Calculated properties

ordered Y2Mg0.5Zn0.5 (P4/mmm) | HSE | elastic constant C33: 69.21 GPa | elastic constant C44: 47.14 GPa | Poisson's ratio (Hill average): 0.193 | longitudinal speed of sound in a polycrystal: 4.672 km/s | transverse speed of sound in a polycrystal: 2.881 km/s | elastic Debye temperature: 310.5 K
Cu2SrO3 (Pmmn), -1.5% [001] uniaxial strain | r²SCAN (remark: doubtful: the result may have an error that comes from the set-up or the analysis) | lowest optical phonon at the zone centre (negative if imaginary): 126.7 cm⁻¹
Ir3Sc4 (R-3m) | GGA-PBEsol | phonon-limited resistivity at 300 K: 21.5 μΩ cm
Pd2SrSb (R-3m) | BEEF-vdW | formation energy: -0.74 eV per atom
InTlS (Cmcm), -1.6% (001) biaxial strain | PET-OMAD-S (machine-learned potential) | lowest optical phonon at the zone centre (negative if imaginary): 23.48 cm⁻¹
PbZrBa2O6 (Fm-3m), +1% [111] uniaxial strain | GGA-PBEsol | static dielectric constant: 52.8
Sc3As2S (Immm) | HISS | calculated band gap: 0.00 eV
scheelite WSrO4 (I41/a), +0.75% [110] uniaxial strain | r²SCAN (remark: without LO-TO splitting) | highest zone-center phonon: 932 cm⁻¹; vs observed: unstrained WSrO4 (I41/a): highest zone-centre phonon = 921 cm⁻¹ (room-temperature Raman scattering)